Relaxed structures from a DFT study of interstitial Cr in MgF2 (P42/mnm)

They can include metastable forms and reference structures, such as a clean host or a free molecule. Learned potentials proposed many of the starting structures, and made any amorphous part.

A periodic cell (CrF52Mg26, charge +4, atomic moments summing to 1.9 μB), relaxed in r2SCAN with forces of up to 0.11 eV/Å left:
79
Lattice="9.2388 0 -3.0447 0 4.6194 -9.1341 4.6194 9.2388 0" pbc="T T T"
F 10.472 13.09 -10.791
F 10.221 8.48 -10.693
Mg 11.526 11.26 -10.692
Mg 6.948 7.194 -10.607
F 8.25 9.971 -10.606
F 8.001 5.365 -10.508
Mg 9.407 4.63 -9.201
F 10.612 6.133 -9.224
F 3.294 7.756 -9.155
F 12.48 12.386 -9.194
Cr 2.307 4.609 -9.13
Mg 6.524 4.573 -9.074
F 1.347 6.171 -9.122
F 5.921 6.327 -9.131
F 7.995 7.772 -9.087
Mg 4.617 9.226 -9.126
Mg 9.31 9.194 -9.086
F 5.938 10.698 -9.1
F 10.562 10.698 -9.115
F 7.883 12.284 -9.131
F 1.252 3.879 -7.807
F 3.355 5.342 -7.833
F 8.068 5.365 -7.82
F 5.666 3.732 -7.611
Mg 6.968 7.095 -7.553
F 10.314 8.396 -7.571
F 5.672 8.51 -7.58
F 3.62 9.923 -7.562
F 8.35 9.976 -7.552
F 12.899 10.039 -7.582
Mg 2.353 7.197 -7.542
Mg 6.972 11.246 -7.527
Mg 11.531 11.368 -7.542
F 3.248 3.132 -6.163
F 7.889 3.16 -6.169
Mg 9.144 4.656 -6.154
F 5.912 6.103 -6.184
F 10.493 6.101 -6.155
Mg 4.635 4.566 -6.125
F 3.383 7.73 -6.038
F 7.979 7.734 -6.009
Mg 4.667 9.204 -6.019
Mg 9.328 9.179 -6.012
F 5.896 10.732 -6.038
F 10.582 10.675 -5.997
Mg 2.307 2.297 -4.561
Mg 6.941 2.466 -4.624
F 0.959 3.796 -4.597
F 5.572 3.795 -4.584
F 10.122 3.859 -4.613
F 3.61 5.421 -4.641
F 8.159 5.439 -4.594
Mg 11.505 6.739 -4.61
Mg 6.864 6.909 -4.578
F 12.805 10.102 -4.554
Mg 2.368 6.925 -4.543
F 5.622 8.413 -4.48
F 8.274 10.036 -4.523
F 10.404 8.469 -4.345
F 3.337 3.101 -3.082
F 7.91 3.136 -3.051
Mg 4.566 4.629 -3.102
Mg 9.162 4.639 -3.079
F 5.849 6.103 -3.083
F 10.476 6.062 -3.077
Mg 11.948 9.262 -3.091
F 1.366 1.463 -2.959
F 5.994 1.45 -2.973
F 12.552 7.508 -3.033
Mg 9.065 9.204 -2.962
Mg 4.598 9.27 -2.995
F 3.321 7.731 -2.936
F 7.86 7.7 -2.942
Mg 2.26 2.587 -1.593
F 5.615 3.914 -1.558
Mg 6.879 6.635 -1.579
F 3.561 5.322 -1.539
F 3.362 0.716 -1.314
F 5.876 8.492 -1.287

A periodic cell (CrF52Mg26, charge +2, atomic moments summing to 3.6 μB), relaxed in r2SCAN with forces of up to 0.10 eV/Å left:
79
Lattice="9.2388 0 -3.0447 0 4.6194 -9.1341 4.6194 9.2388 0" pbc="T T T"
Mg 6.936 7.037 -10.652
F 10.167 8.405 -10.651
F 10.203 12.94 -10.725
F 8.253 5.544 -10.574
F 8.29 10.08 -10.648
Mg 11.521 11.447 -10.647
F 10.663 6.026 -9.197
F 12.442 12.465 -9.164
Cr 2.299 4.623 -9.128
Mg 5.035 4.587 -9.143
Mg 9.236 4.638 -9.097
F 1.217 6.181 -9.125
F 6.05 6.15 -9.125
F 3.226 7.808 -9.126
F 7.874 7.868 -9.128
Mg 4.609 9.242 -9.127
Mg 9.258 9.241 -9.106
F 5.993 10.676 -9.129
F 10.596 10.682 -9.096
F 8.002 12.303 -9.13
F 3.649 5.466 -7.762
F 0.912 3.757 -7.726
F 8.3 5.54 -7.617
Mg 11.548 6.917 -7.58
Mg 6.975 7.002 -7.589
F 10.189 8.331 -7.609
F 5.564 8.389 -7.607
F 3.678 10.08 -7.586
F 8.316 10.083 -7.583
F 12.946 10.132 -7.602
Mg 11.587 11.526 -7.586
F 5.591 3.729 -7.549
Mg 2.329 7.113 -7.528
Mg 6.901 11.365 -7.537
F 3.173 3.222 -6.158
F 7.846 3.208 -6.076
Mg 4.609 4.615 -6.073
Mg 9.183 4.643 -6.093
F 10.593 6.021 -6.108
F 5.955 6.073 -6.129
F 7.863 7.843 -6.057
Mg 4.633 9.22 -6.055
Mg 9.274 9.221 -6.072
F 10.612 10.655 -6.089
F 3.28 7.813 -6.026
F 5.96 10.653 -6.033
Mg 2.299 2.313 -4.56
Mg 6.871 2.338 -4.579
F 0.904 3.717 -4.56
F 5.511 3.733 -4.563
F 10.141 3.782 -4.581
F 3.659 5.5 -4.594
F 8.267 5.533 -4.556
Mg 6.909 6.947 -4.586
Mg 11.482 6.862 -4.576
F 8.314 10.148 -4.561
F 12.866 10.136 -4.615
F 10.157 8.324 -4.548
F 5.559 8.365 -4.526
F 3.258 3.211 -3.087
F 7.86 3.183 -3.069
Mg 4.586 4.644 -3.065
Mg 9.198 4.624 -3.059
F 5.938 6.051 -3.094
Mg 9.22 9.226 -3.069
F 1.425 1.403 -2.962
F 6.014 1.4 -3.001
F 10.581 5.997 -3.037
F 12.406 7.713 -3.04
F 3.262 7.792 -2.991
F 7.793 7.84 -2.969
Mg 4.609 9.25 -3.048
Mg 13.421 9.276 -3.021
Mg 2.316 2.5 -1.583
Mg 6.888 6.752 -1.593
F 5.54 3.785 -1.534
F 3.654 5.475 -1.513
F 3.687 0.869 -1.395
F 5.568 8.398 -1.357

A periodic cell (CrF52Mg26, atomic moments summing to 3.5 μB), relaxed in r2SCAN with forces of up to 0.21 eV/Å left:
79
Lattice="9.2388 0 -3.0447 0 4.6194 -9.1341 4.6194 9.2388 0" pbc="T T T"
F 9.838 6.19 -11.934
F 8.378 10.1 -10.663
Mg 6.843 7.015 -10.56
F 10.207 8.351 -10.612
Mg 11.52 11.507 -10.621
F 10.126 12.934 -10.607
F 8.081 5.498 -10.336
Cr 1.759 4.7 -9.18
F 7.762 12.45 -9.152
Mg 9.258 4.586 -9.069
Mg 4.593 4.821 -9.147
F 10.653 6.005 -9.131
F 7.835 7.89 -9.095
F 3.198 7.954 -9.118
Mg 9.277 9.212 -9.118
Mg 4.629 9.267 -9.101
F 6.08 10.587 -9.124
F 10.645 10.611 -9.112
F 12.454 12.429 -9.12
F 6.006 6.128 -9.024
F 5.5 3.718 -7.671
F 8.393 5.551 -7.561
Mg 2.362 6.937 -7.616
Mg 6.981 6.942 -7.552
F 5.557 8.348 -7.582
F 10.163 8.306 -7.593
F 8.365 10.135 -7.612
F 3.748 10.186 -7.588
F 12.975 10.155 -7.616
Mg 11.547 11.557 -7.631
Mg 6.928 11.437 -7.541
F 3.896 5.679 -7.422
F 5.518 12.804 -7.444
F 3.261 3.193 -6.096
F 7.813 3.292 -6.135
Mg 4.686 4.593 -6.068
Mg 9.296 4.591 -6.072
F 10.692 5.972 -6.101
F 3.201 7.886 -6.072
F 7.886 7.856 -6.053
Mg 4.627 9.228 -6.074
Mg 9.282 9.244 -6.096
F 10.621 10.686 -6.118
F 6.139 5.953 -6.047
F 6.088 10.549 -6.023
F 12.891 10.19 -4.82
Mg 6.935 2.401 -4.655
Mg 2.364 2.3 -4.559
F 10.19 3.631 -4.577
F 3.752 5.55 -4.58
Mg 2.33 6.917 -4.582
Mg 6.997 6.901 -4.565
Mg 11.559 6.878 -4.592
F 5.554 8.26 -4.602
F 10.192 8.294 -4.601
F 8.437 10.164 -4.556
F 0.926 3.661 -4.543
F 5.5 3.661 -4.525
F 8.409 5.498 -4.54
F 6.397 1.187 -3.117
F 1.495 1.342 -3.084
F 3.199 3.307 -3.084
Mg 4.598 4.658 -3.05
F 6.098 5.912 -3.111
F 3.219 7.825 -3.061
Mg 4.687 9.191 -3.099
Mg 9.319 9.175 -3.078
Mg 8.274 0.398 -3.011
F 7.799 3.207 -3.023
Mg 9.308 4.535 -3.042
F 10.661 5.983 -3.045
F 7.897 7.804 -3.035
F 12.356 7.839 -3.032
F 4.252 1.265 -1.786
F 5.517 8.104 -1.706
Mg 6.947 6.778 -1.588
Mg 2.501 2.265 -1.547
F 5.509 3.761 -1.527
F 3.761 5.573 -1.508

A periodic cell (CrF52Mg26, charge -2, atomic moments summing to 3.4 μB), relaxed in r2SCAN with forces of up to 0.23 eV/Å left:
79
Lattice="9.2388 0 -3.0447 0 4.6194 -9.1341 4.6194 9.2388 0" pbc="T T T"
F 7.938 9.874 -10.855
F 10.444 13.025 -10.938
F 8.368 5.524 -10.725
Mg 6.965 6.944 -10.674
Mg 11.611 11.455 -10.697
F 10.032 8.532 -10.62
F 9.004 11.487 -9.638
F 6.22 5.92 -9.155
Mg 4.654 9.24 -9.181
Mg 9.09 9.53 -9.151
Mg 5.352 4.011 -9.069
Mg 9.11 4.689 -9.106
F 10.498 6.125 -9.125
F 1.285 6.302 -9.112
F 7.807 7.897 -9.108
F 3.126 7.994 -9.128
F 6.091 10.517 -9.088
Mg 4.764 13.628 -9.126
F 7.506 3.371 -9.042
F 10.989 10.429 -9.045
Cr 2.918 4.798 -8.936
Mg 6.896 6.943 -7.608
Mg 11.455 6.986 -7.622
F 5.475 8.275 -7.626
F 10.011 8.355 -7.621
F 3.776 10.134 -7.639
F 13.132 10.213 -7.596
Mg 6.857 11.725 -7.605
F 8.301 5.565 -7.547
Mg 2.169 7.232 -7.522
F 8.281 10.232 -7.479
Mg 11.666 11.395 -7.49
F 3.617 6.037 -7.303
F 5.056 12.624 -7.315
F 5.758 3.525 -7.22
Mg 4.52 4.671 -6.183
Mg 9.203 4.633 -6.086
F 6.008 6.023 -6.078
F 10.591 6.036 -6.104
F 7.775 7.859 -6.066
F 12.319 7.917 -6.137
Mg 4.656 9.233 -6.104
Mg 9.185 9.236 -6.066
F 6.063 10.575 -6.058
F 7.958 3.113 -6.001
F 3.083 8.065 -5.975
F 10.733 10.479 -6.021
F 3.133 3.283 -5.946
Mg 2.242 2.304 -4.551
F 0.798 3.708 -4.571
F 5.505 3.702 -4.573
F 10.129 3.822 -4.576
F 8.281 5.547 -4.608
F 3.659 5.605 -4.579
Mg 11.518 6.939 -4.59
F 5.504 8.317 -4.578
F 10.087 8.308 -4.561
Mg 6.925 2.265 -4.548
Mg 6.881 6.928 -4.538
F 12.974 10.072 -4.509
F 8.312 10.18 -4.545
F 5.999 1.44 -3.059
F 7.875 3.141 -3.105
F 3.114 3.35 -3.103
Mg 9.132 4.647 -3.078
Mg 4.609 4.651 -3.098
F 5.969 6.016 -3.108
F 10.594 6 -3.06
F 12.506 7.714 -3.106
F 7.849 7.845 -3.063
F 1.358 1.436 -3.003
Mg 4.597 9.219 -3.036
Mg 9.205 9.292 -3.008
F 3.673 1.178 -1.689
F 5.304 8.07 -1.732
Mg 2.267 2.481 -1.557
F 5.478 3.661 -1.563
F 3.681 5.522 -1.559
Mg 7.027 7.045 -1.379

A periodic cell (CrF52Mg26, charge +6), relaxed in r2SCAN with forces of up to 0.25 eV/Å left:
79
Lattice="9.2388 0 -3.0447 0 4.6194 -9.1341 4.6194 9.2388 0" pbc="T T T"
F 10.485 13.1 -10.788
F 10.218 8.439 -10.699
Mg 11.556 11.282 -10.683
Mg 6.939 7.229 -10.59
F 8.297 10.024 -10.586
F 7.942 5.423 -10.434
F 8.115 12.404 -9.501
F 10.618 6.093 -9.219
Mg 4.541 9.254 -9.198
F 5.917 10.736 -9.234
F 12.472 12.43 -9.161
Mg 6.503 4.629 -9.088
Mg 9.352 4.64 -9.121
F 5.915 6.404 -9.058
F 3.29 7.769 -9.09
F 7.988 7.873 -9.081
Mg 9.39 9.207 -9.092
F 10.613 10.707 -9.111
F 1.514 5.969 -9.043
Cr 2.39 4.343 -8.866
F 0.865 4.086 -7.991
F 3.419 5.381 -7.784
F 8.082 5.399 -7.763
F 5.634 3.785 -7.61
Mg 7.048 7.131 -7.56
F 10.351 8.36 -7.577
F 5.841 8.73 -7.564
Mg 6.739 10.515 -7.56
Mg 2.349 7.186 -7.502
F 3.69 9.952 -7.548
F 8.51 10.05 -7.526
F 12.887 10.076 -7.544
Mg 11.529 11.42 -7.53
F 7.415 12.484 -7.423
F 5.951 6.257 -6.188
F 7.871 3.203 -6.144
Mg 9.168 4.647 -6.107
Mg 4.81 4.742 -6.124
F 10.497 6.083 -6.14
F 3.416 7.684 -6.018
F 8.007 7.824 -6.019
Mg 4.6 9.206 -5.952
Mg 9.423 9.175 -5.978
F 10.638 10.672 -5.98
F 5.888 10.763 -5.925
F 3.555 5.292 -4.735
Mg 6.953 2.465 -4.592
F 5.51 3.735 -4.639
F 0.987 3.765 -4.563
F 10.116 3.784 -4.576
F 8.191 5.492 -4.575
Mg 11.49 6.752 -4.596
Mg 6.909 6.994 -4.6
Mg 2.371 6.86 -4.53
F 8.272 10.089 -4.531
F 12.824 10.101 -4.495
F 5.611 8.459 -4.447
Mg 2.161 2.166 -4.349
F 10.408 8.475 -4.324
F 5.815 6.068 -3.214
Mg 4.52 4.566 -3.134
Mg 9.185 4.639 -3.069
F 10.519 6.037 -3.056
F 3.302 3.017 -3.01
F 7.885 3.185 -3.034
F 12.572 7.509 -3.037
F 7.828 7.747 -2.975
Mg 4.516 9.256 -2.965
Mg 11.961 9.273 -3.029
F 5.985 1.464 -2.945
F 3.32 7.7 -2.947
Mg 9.073 9.237 -2.945
F 1.343 1.349 -2.792
Mg 6.858 6.563 -1.729
F 5.597 3.941 -1.574
F 3.527 5.316 -1.596
Mg 2.266 2.503 -1.479
F 3.357 0.674 -1.098
F 6.004 8.447 -1.118

A periodic cell (CrF52Mg26, charge +6, atomic moments summing to 3.7 μB), relaxed in r2SCAN with forces of up to 0.15 eV/Å left:
79
Lattice="9.2388 0 -3.0447 0 4.6194 -9.1341 4.6194 9.2388 0" pbc="T T T"
F 10.481 13.072 -10.797
F 10.208 8.458 -10.679
Mg 11.531 11.267 -10.691
Mg 6.94 7.186 -10.607
F 8.262 9.991 -10.62
F 7.993 5.381 -10.501
Mg 9.393 4.632 -9.231
F 10.617 6.13 -9.212
F 3.286 7.785 -9.158
F 12.479 12.39 -9.188
Cr 2.305 4.607 -9.127
Mg 6.512 4.578 -9.09
F 1.353 6.166 -9.126
F 5.921 6.339 -9.117
F 7.981 7.814 -9.083
Mg 4.617 9.229 -9.128
Mg 9.301 9.22 -9.093
F 5.949 10.67 -9.096
F 10.585 10.674 -9.106
F 7.881 12.29 -9.134
F 1.249 3.872 -7.807
F 3.361 5.344 -7.826
F 8.077 5.377 -7.811
F 5.674 3.731 -7.614
Mg 6.983 7.085 -7.564
F 3.629 9.925 -7.557
Mg 11.541 11.387 -7.554
Mg 2.359 7.187 -7.548
F 10.29 8.38 -7.549
F 5.661 8.489 -7.549
F 8.361 9.995 -7.528
F 12.913 10.047 -7.539
Mg 6.957 11.263 -7.533
F 7.881 3.171 -6.156
Mg 4.619 4.557 -6.174
Mg 9.152 4.648 -6.186
F 5.917 6.107 -6.163
F 10.505 6.084 -6.164
F 3.239 3.133 -6.15
F 3.367 7.747 -6.018
F 7.966 7.75 -6.003
Mg 4.642 9.222 -6.009
Mg 9.319 9.186 -5.979
F 5.91 10.704 -6.025
F 10.59 10.663 -6.008
F 3.626 5.43 -4.659
Mg 2.307 2.298 -4.559
Mg 6.93 2.444 -4.61
F 0.956 3.784 -4.618
F 5.561 3.787 -4.624
F 10.114 3.844 -4.637
F 8.18 5.451 -4.615
Mg 11.487 6.749 -4.6
Mg 2.346 6.908 -4.559
Mg 6.886 6.927 -4.563
F 12.796 10.101 -4.551
F 5.609 8.406 -4.461
F 8.276 10.05 -4.502
F 10.392 8.456 -4.354
F 3.326 3.132 -3.095
F 7.889 3.154 -3.059
Mg 4.593 4.615 -3.112
Mg 9.169 4.61 -3.072
F 10.487 6.02 -3.08
F 5.866 6.091 -3.102
Mg 11.961 9.257 -3.072
F 5.991 1.442 -2.976
F 1.373 1.464 -2.969
F 12.55 7.494 -3.048
F 3.315 7.725 -2.958
F 7.856 7.703 -2.954
Mg 9.079 9.203 -2.935
Mg 4.615 9.275 -2.944
Mg 2.278 2.575 -1.587
F 5.607 3.911 -1.564
F 3.57 5.345 -1.572
Mg 6.877 6.647 -1.572
F 3.362 0.724 -1.315
F 5.871 8.492 -1.296

A periodic cell (CrF52Mg26, charge -1, atomic moments summing to 4 μB), relaxed in r2SCAN with forces of up to 0.31 eV/Å left:
79
Lattice="9.2388 0 -3.0447 0 4.6194 -9.1341 4.6194 9.2388 0" pbc="T T T"
F 9.858 6.166 -11.64
F 8.349 10.056 -10.69
Mg 6.608 6.9 -10.583
F 10.224 8.398 -10.58
Mg 11.487 11.518 -10.619
F 10.144 12.986 -10.604
F 7.926 5.431 -10.306
Cr 1.875 4.735 -9.584
Mg 9.24 4.605 -9.115
Mg 4.526 4.69 -9.067
F 10.627 6.013 -9.078
F 7.784 7.827 -9.14
F 3.215 7.972 -9.092
Mg 9.203 9.207 -9.11
Mg 4.621 9.322 -9.086
F 10.599 10.625 -9.097
F 6.041 10.657 -9.114
F 12.474 12.391 -9.116
F 8.057 12.143 -9.003
F 5.903 6.079 -8.922
F 0.923 3.685 -7.565
F 5.559 3.721 -7.578
F 8.373 5.53 -7.557
Mg 2.285 6.89 -7.639
Mg 6.968 6.935 -7.566
F 10.14 8.305 -7.599
F 5.563 8.375 -7.583
F 12.953 10.128 -7.626
F 3.716 10.196 -7.576
Mg 6.93 11.49 -7.56
Mg 11.548 11.539 -7.625
F 8.289 10.04 -7.546
F 3.765 5.59 -7.365
F 3.27 3.196 -6.085
F 7.845 3.254 -6.135
Mg 9.315 4.569 -6.083
F 10.681 5.984 -6.098
F 7.883 7.818 -6.056
F 3.2 7.866 -6.092
Mg 4.614 9.225 -6.087
Mg 9.274 9.218 -6.069
F 6.035 10.605 -6.059
F 10.643 10.647 -6.106
Mg 4.683 4.598 -6.033
F 6.108 5.969 -6.044
F 13.025 10.231 -4.783
Mg 2.347 2.325 -4.597
Mg 6.971 2.367 -4.649
F 10.218 3.622 -4.571
F 0.919 3.685 -4.591
F 8.391 5.44 -4.554
F 3.78 5.593 -4.554
Mg 2.325 6.936 -4.582
Mg 7.003 6.88 -4.568
Mg 11.532 6.906 -4.577
F 5.555 8.266 -4.615
F 10.133 8.274 -4.571
F 8.412 10.178 -4.561
F 5.533 3.664 -4.507
F 6.496 1.057 -3.25
F 1.465 1.386 -3.183
F 3.181 3.396 -3.155
F 6.12 5.952 -3.091
F 7.935 7.76 -3.096
F 3.171 7.872 -3.061
Mg 4.694 9.205 -3.11
Mg 8.378 0.39 -2.96
F 7.768 3.156 -3
Mg 9.292 4.484 -3.033
Mg 4.634 4.701 -3.032
F 10.635 5.982 -3.04
F 12.371 7.833 -3.024
Mg 9.258 9.24 -3.016
F 4.634 1.66 -1.969
F 5.404 8.034 -1.72
Mg 2.673 2.309 -1.603
F 5.569 3.908 -1.484
F 3.717 5.582 -1.511
Mg 7.021 6.845 -1.544

A periodic cell (CrF52Mg26, charge +1, atomic moments summing to 4.1 μB), relaxed in r2SCAN:
79
Lattice="9.2388 0 -3.0447 0 4.6194 -9.1341 4.6194 9.2388 0" pbc="T T T"
Mg 6.942 7.011 -10.662
F 8.29 10.087 -10.666
F 10.18 12.941 -10.689
F 8.276 5.543 -10.61
F 10.166 8.396 -10.633
Mg 11.514 11.472 -10.637
F 10.655 6.011 -9.183
Cr 2.298 4.621 -9.127
Mg 4.951 4.636 -9.125
Mg 9.22 4.622 -9.113
F 6.105 6.113 -9.124
F 1.192 6.239 -9.128
F 3.206 7.854 -9.13
F 7.859 7.876 -9.13
Mg 4.609 9.242 -9.127
Mg 9.236 9.254 -9.111
F 6.012 10.63 -9.125
F 10.606 10.657 -9.094
F 8.027 12.243 -9.127
F 12.405 12.475 -9.136
F 5.577 3.722 -7.556
F 3.81 5.619 -7.631
F 8.326 5.55 -7.613
Mg 11.526 6.919 -7.598
Mg 6.972 6.989 -7.584
F 10.149 8.323 -7.609
F 5.541 8.357 -7.603
F 3.693 10.116 -7.588
F 8.304 10.095 -7.573
F 12.954 10.149 -7.603
Mg 11.57 11.532 -7.587
F 5.399 12.861 -7.622
Mg 2.332 7.068 -7.55
Mg 6.89 11.415 -7.548
F 3.177 3.237 -6.135
F 7.838 3.218 -6.076
Mg 4.618 4.636 -6.073
Mg 9.197 4.633 -6.093
F 6.025 6.044 -6.092
F 10.602 6.01 -6.109
F 7.855 7.854 -6.056
Mg 4.624 9.223 -6.062
Mg 9.261 9.231 -6.071
F 10.621 10.645 -6.089
F 3.228 7.857 -6.03
F 5.998 10.615 -6.032
Mg 2.3 2.313 -4.56
Mg 6.887 2.333 -4.577
F 0.887 3.701 -4.562
F 5.504 3.717 -4.563
F 10.153 3.768 -4.592
F 3.684 5.531 -4.579
F 8.307 5.54 -4.557
Mg 6.931 6.946 -4.567
Mg 11.485 6.875 -4.581
F 10.132 8.315 -4.551
F 12.879 10.143 -4.608
F 8.332 10.165 -4.558
F 5.534 8.334 -4.541
F 7.85 3.208 -3.07
F 3.221 3.25 -3.089
Mg 4.594 4.642 -3.058
Mg 9.22 4.61 -3.054
F 5.989 6.009 -3.09
Mg 9.236 9.243 -3.052
F 1.422 1.389 -2.986
F 6.049 1.391 -3.029
F 10.597 5.989 -3.035
F 3.192 7.821 -3.029
F 12.351 7.752 -3.04
F 7.801 7.854 -2.982
Mg 4.599 9.23 -3.047
Mg 13.505 9.228 -3.04
Mg 2.329 2.449 -1.573
Mg 6.886 6.796 -1.571
F 3.818 1.003 -1.498
F 5.524 3.75 -1.532
F 3.677 5.508 -1.517
F 5.407 8.245 -1.49

A periodic cell (CrF52Mg26, charge +3, atomic moments summing to 2.7 μB), relaxed in r2SCAN with forces of up to 0.16 eV/Å left:
79
Lattice="9.2388 0 -3.0447 0 4.6194 -9.1341 4.6194 9.2388 0" pbc="T T T"
F 10.483 13.082 -10.789
F 10.228 8.479 -10.671
Mg 11.53 11.264 -10.692
Mg 6.942 7.189 -10.607
F 8.243 9.974 -10.629
F 7.989 5.372 -10.51
Mg 9.426 4.61 -9.242
F 10.566 6.163 -9.181
F 12.475 12.377 -9.185
Cr 2.307 4.606 -9.127
Mg 6.516 4.565 -9.068
F 1.333 6.22 -9.115
F 5.934 6.325 -9.126
F 3.283 7.8 -9.145
F 7.978 7.791 -9.085
Mg 4.617 9.227 -9.128
Mg 9.289 9.216 -9.088
F 5.95 10.654 -9.109
F 10.577 10.687 -9.109
F 7.9 12.232 -9.138
F 8.073 5.362 -7.821
F 1.207 3.819 -7.732
F 3.397 5.39 -7.729
F 5.686 3.719 -7.597
Mg 2.345 7.138 -7.556
Mg 6.967 7.085 -7.553
F 10.287 8.416 -7.557
F 5.65 8.479 -7.572
F 3.651 9.957 -7.551
F 12.921 10.022 -7.55
F 8.322 9.988 -7.543
Mg 6.955 11.311 -7.546
Mg 11.552 11.357 -7.537
F 7.897 3.156 -6.163
Mg 4.58 4.603 -6.178
Mg 9.167 4.635 -6.166
F 5.929 6.098 -6.172
F 10.492 6.102 -6.153
F 3.268 3.111 -6.127
F 7.98 7.733 -6.013
F 3.347 7.762 -6.041
Mg 4.67 9.199 -6.008
Mg 9.305 9.199 -5.999
F 5.922 10.703 -6.036
F 10.576 10.678 -6.002
Mg 2.307 2.297 -4.56
Mg 6.92 2.477 -4.629
F 0.959 3.792 -4.611
F 5.552 3.812 -4.615
F 10.149 3.847 -4.622
F 8.185 5.418 -4.608
F 3.607 5.454 -4.637
Mg 11.505 6.749 -4.613
Mg 2.345 6.945 -4.551
Mg 6.888 6.889 -4.571
F 12.786 10.116 -4.568
F 5.625 8.38 -4.484
F 8.275 10.042 -4.508
F 10.398 8.472 -4.343
F 3.31 3.132 -3.083
F 7.894 3.147 -3.056
Mg 4.564 4.635 -3.112
Mg 9.183 4.618 -3.078
F 10.494 6.043 -3.079
F 5.887 6.072 -3.079
Mg 11.955 9.27 -3.097
F 1.345 1.485 -2.993
F 5.996 1.457 -2.981
F 12.537 7.509 -3.039
F 7.907 7.67 -2.985
F 3.303 7.737 -2.948
Mg 4.654 9.231 -2.943
Mg 9.045 9.224 -2.922
Mg 2.278 2.524 -1.573
F 5.583 3.878 -1.569
Mg 6.889 6.697 -1.564
F 3.583 5.355 -1.549
F 3.405 0.776 -1.388
F 5.835 8.444 -1.391

A periodic cell (CrF52Mg26, charge +5, atomic moments summing to 0.9 μB), relaxed in r2SCAN with forces of up to 0.21 eV/Å left:
79
Lattice="9.2388 0 -3.0447 0 4.6194 -9.1341 4.6194 9.2388 0" pbc="T T T"
F 10.473 13.086 -10.796
F 10.207 8.465 -10.696
Mg 11.524 11.259 -10.689
Mg 6.948 7.193 -10.61
F 8.265 9.989 -10.603
F 7.999 5.367 -10.502
Mg 9.396 4.636 -9.195
F 10.64 6.117 -9.239
F 12.474 12.389 -9.189
Cr 2.305 4.612 -9.129
Mg 6.519 4.582 -9.085
F 1.337 6.12 -9.129
F 5.912 6.338 -9.131
F 3.284 7.738 -9.149
F 7.993 7.78 -9.088
Mg 4.617 9.227 -9.128
Mg 9.309 9.196 -9.09
F 5.95 10.717 -9.105
F 10.563 10.692 -9.113
F 7.891 12.336 -9.124
F 3.355 5.332 -7.876
F 1.266 3.875 -7.807
F 8.068 5.372 -7.816
F 5.649 3.739 -7.622
Mg 6.969 7.098 -7.563
F 10.314 8.374 -7.577
F 5.685 8.535 -7.578
F 3.6 9.892 -7.568
F 12.89 10.051 -7.588
Mg 2.365 7.239 -7.513
F 8.369 9.986 -7.548
Mg 6.965 11.223 -7.515
Mg 11.521 11.381 -7.549
F 3.25 3.137 -6.172
F 7.875 3.171 -6.169
Mg 9.133 4.662 -6.154
F 5.912 6.109 -6.181
F 10.499 6.091 -6.153
Mg 4.665 4.55 -6.109
F 3.405 7.722 -6.01
F 7.973 7.744 -6.011
Mg 4.658 9.218 -6.021
Mg 9.34 9.172 -6.011
F 5.886 10.74 -6.027
F 10.597 10.663 -5.997
Mg 2.307 2.297 -4.561
Mg 6.952 2.453 -4.616
F 0.96 3.796 -4.59
F 5.581 3.782 -4.577
F 10.104 3.847 -4.617
F 3.619 5.403 -4.642
F 8.158 5.459 -4.588
Mg 11.504 6.736 -4.602
Mg 6.86 6.93 -4.583
Mg 2.373 6.904 -4.537
F 5.613 8.43 -4.477
F 8.274 10.037 -4.531
F 12.822 10.096 -4.543
F 10.405 8.463 -4.348
F 3.347 3.092 -3.094
F 7.908 3.143 -3.052
Mg 4.575 4.615 -3.099
Mg 9.162 4.637 -3.075
F 5.828 6.111 -3.11
F 10.479 6.053 -3.078
Mg 11.954 9.252 -3.08
F 5.998 1.444 -2.977
F 1.363 1.458 -2.95
F 12.561 7.496 -3.033
Mg 9.076 9.199 -2.97
Mg 4.568 9.284 -3.01
F 3.321 7.725 -2.938
F 7.831 7.718 -2.926
Mg 2.268 2.608 -1.604
F 5.634 3.941 -1.553
Mg 6.867 6.595 -1.608
F 3.549 5.299 -1.542
F 3.348 0.721 -1.314
F 5.875 8.502 -1.243
